Calculated properties

Ba2ScTaO6 (P4/mmm), +1.5% uniaxial strain along [100], other dimensions held
functional: rSCAN
calculated energy gap: 1.5 eV
experimental value: unstrained Ba2ScTaO6 (Fm-3m): band gap = 4.66 eV (powder, diffuse reflectance)

AuCu3-type Sn3Th (Pm-3m), -2% biaxial strain in the (001) plane
functional: rSCAN
remark: doubtful
energy relative to the unstrained structure: 3.798 meV/atom

wurtzite SiGe (P63mc), +1.2% biaxial strain in the (0001) plane
functional: Tersoff (force field)
remark: without LO-TO splitting
ω_max(Γ): 441 cm⁻¹
experimental value: Si0.5Ge0.5 (diamond-type random alloy, Fd-3m): highest zone-centre phonon = 490 cm⁻¹ (film, 300 K, Raman scattering)

AlGaAs2 (Cm), -0.8% biaxial strain in the (100) plane
functional: GGA-PBEsol
mean atomic volume: 23 Å³/atom

tantalum digermanide (TaGe2) (I4/mmm), at 3 GPa
functional: GGA-PBEsol
lowest zone-center optical phonon frequency (negative if imaginary): 176.1 cm⁻¹

thortveitite (Sc2Si2O7) (C2/m), +3% biaxial strain in the (001) plane, other dimensions held
functional: GGA-PBE
calculated energy gap: 4.0 eV

SnSi3O8 (C2)
functional: rigid-ion Morse (force field)
Hill-averaged shear modulus G_H: 21.68 GPa
Young's modulus (Voigt–Reuss–Hill average): 37.71 GPa

GaInZn3O6 (R3m)
functional: r²SCAN
ρ: 6.127 g/cc
nearest-neighbor distance averaged over all atoms: 1.971 Å
unit-cell parameter a: 3.288 Å
cell parameter along the c axis: 41.39 Å
average Ga-site bond length (5 nearest neighbors): 1.926 Å

TiSnPb2O6 (P4mm)
functional: MACE-MPA-0+D3(BJ) (machine-learned potential)
elastic stiffness coefficient c11: 245.4 GPa
elastic stiffness coefficient c12: 76.65 GPa
elastic stiffness coefficient c13: 79.66 GPa
elastic stiffness coefficient c33: 128.7 GPa
elastic stiffness coefficient c44: -25.23 GPa

PtAl2 (P4/mmm)
functional: GGA-PBEsol
DOS within ~0.2 eV of E_F: 0.426 states/eV per atom
Hill-averaged shear modulus G_H: 46.68 GPa
Young's modulus (Voigt–Reuss–Hill average): 125.5 GPa
elastic stiffness coefficient c11: 232.7 GPa
elastic stiffness coefficient c12: 38.12 GPa
elastic stiffness coefficient c13: 125.0 GPa

Zn2HgCd3S6 (Cm)
functional: SCAN
orientationally averaged effective hole mass (harmonic average): 0.380 m₀

PbBaH6 (R-3m), at 4 GPa
functional: GGA-PBEsol
ΔV/V_0: -9.169 %

Hg3Zn5Se8 (Pm), +2% biaxial strain in the (001) plane
functional: HSE06
calculated energy gap: 0.9 eV

NiCoRu2Si8 (C2/m), +1% biaxial strain in the (001) plane
functional: GGA-PBE
DOS within ~0.4 eV of E_F: 0.237 states/eV per atom
energy relative to the unstrained structure: 1.991 meV/atom
mean biaxial stress (tension positive): 2.440 GPa

Zr2SrBaO6 (Amm2)
functional: BLYP
orientationally averaged effective hole mass (harmonic average): 1.352 m₀

AuCu3-type Ga3Sc
functional: GGA-PBE
polycrystalline P-wave velocity: 4.473 km s⁻¹
speed of sound (shear waves, polycrystal): 2.447 km s⁻¹
θ_D from the mean sound velocity: 312.5 K